First-principles data

At the DFT (r2SCAN) level, ZnInAlO4 (Cmcm) shows a bulk modulus B of 176 GPa.

According to DFT (r2SCAN), Na2SnSe2 (P2/c) has a total magnetic moment per atom of 0.0 μB per atom.

At the DFT (r2SCAN) level, SrSc2Hf2Sb2S (I4/mmm) shows an average volume per atom of 24 Å³ per atom.

At the hybrid DFT (HSE06) level, Sn2Ta3HS6 (P63/mcm) shows a calculated bandgap energy of 0.0 eV.

According to r2SCAN+rVV10, a (101) slab of OsInGa2 (Pmn21) (remark: may be polar) has a surface formation energy of 1.6 J/m2.

According to DFT (r2SCAN), ThPt3 (Pm-3m) has a weighted surface energy of the Wulff shape of 1.31 J/m2, an area fraction of the dominant facet family in the Wulff shape of 78 %, a flatness of the crystal's equilibrium form of 1, an elongation of the equilibrium morphology of 1, an ECS sphericity of 0.91 and a formation energy of a 5-nanometer particle of -0.920 eV/atom.

At the DFT (r2SCAN) level, La16MnIr15O48 (P-1) shows a G of 49 GPa and a Young's modulus E of 136 GPa.

At the HSE06, as a correction to r2SCAN+rVV10 level, a (102) slab of ZrTiFeNiSb2 (I212121) (against: water) shows an ionization energy (HSE06) of 4.41 eV and an electron affinity χ calculated with HSE06 of 3.42 eV.

At the DFT (r2SCAN) level, Sc4Zr11GeS30 (C2/m) shows an average volume per atom of 23 Å³ per atom.

At the DFT (r2SCAN) level, the (21-3) surface of KTlAl2As4S10 (P1) (remark: perhaps lowered by a distortion) shows a surface formation energy of 0.4 J/m2.

At the DFT (r2SCAN) level, Pd3Al4 (R-3m) shows an E_form of -0.8 eV/atom.

At the r2SCAN+U level, CsNiO2F (Ama2) shows an E_form of -1.4 eV/atom.

According to DFT (r2SCAN), Cd3SnSF6 (R3m) has a crystal density of 5.96 g/cm³, an E_compound − E_competing phases of 68 meV/atom and a cohesive energy of 3.43 eV/atom.

According to a learned potential, on a structure that the potential relaxed and DFT didn't, Ca7La16BeSn8O48 (P1) has a MLIP-relaxed volume (no DFT relaxation) of 14.02 Å³ per atom, an E_f (MLIP energy and geometry, not DFT-relaxed) of -3.189 eV/atom and a ΔE_MLIP vs. competing phases (MLIP-relaxed, not DFT-relaxed) of 24 meV/atom.

According to r2SCAN+rVV10, Cs3VSe4 (Pnma) has an average volume per atom of 37 Å³ per atom.

At the r2SCAN+rVV10 level, MgZnBeTe3 (P61) shows an E_form of -0.6 eV/atom.

At the DFT (r2SCAN) level, Zr2W3Re (P63/mmc) shows an E_form of -0.2 eV/atom.

At the DFT (r2SCAN) level, Y5O4 (P63/mmc) shows a bulk modulus B of 78 GPa.

According to hybrid DFT (HSE06), AgSbO3 (silver metaantimonate) (Pnn2) has a calculated direct gap E_g^dir of 2.27 eV. Measurements on AgSbO3 (Fd-3m) find a band gap of 2.3 eV (powder, spectroscopic ellipsometry).

At the r2SCAN+rVV10 level, Sr4As2O (I4/mmm) shows a total magnetic moment per atom of 0.0 μB per atom.

According to hybrid DFT (HSE06), Mo8TcS15 (P3m1) has a calculated bandgap energy of 1.0 eV.

According to DFT-PBEsol, LuAl26B54 (R-3m) has an E_form of -0.1 eV/atom.

At the B3LYP level, Ba13LaAcSn13O42 (P1) shows a calculated bandgap energy of 3.1 eV.

At the hybrid DFT (HSE06) level, In4As3P (Pmm2) shows a calculated direct gap E_g^dir of 0.64 eV and a bandgap calculated with spin–orbit coupling (SOC) of 0.54 eV.

According to DFT (r2SCAN), RbIn3Ta3WO12 (R-3m) has a bulk modulus B of 145 GPa.

According to r2SCAN+rVV10, Cs2CaH2F2 (I4/mmm) has a total magnetic moment per atom of 0.0 μB per atom.

According to DFT (r2SCAN), a (10-12) slab of Ti2GaN (P63/mmc) has a surface formation energy of 2.1 J/m2.

At the DFT (r2SCAN) level, LiSrYbAlSbSe2 (P63/mmc) shows an average volume per atom of 26 Å³ per atom.

According to r2SCAN+U+rVV10, a (11-1) slab of CuNO3 (cuprous nitrate) (Cc) has a surface formation energy of 0.3 J/m2.

At the DFT (r2SCAN) level, Sc3Zr2Ni5Sn5 (Imm2) shows an average energy of a set of vacancies of 2.19 eV.

At the DFT (r2SCAN) level, TiNi3Al2 (P-3m1) shows a crystal density of 6.28 g/cm³, an E_compound − E_competing phases of 9 meV/atom, a cohesive energy of 4.94 eV/atom and a density of states at the Fermi level of 0.30 per eV per atom.

At the DFT (r2SCAN) level, a (01-12) slab of BaLa2GeS2 (P-3m1) shows a workfunction of 3.0 eV.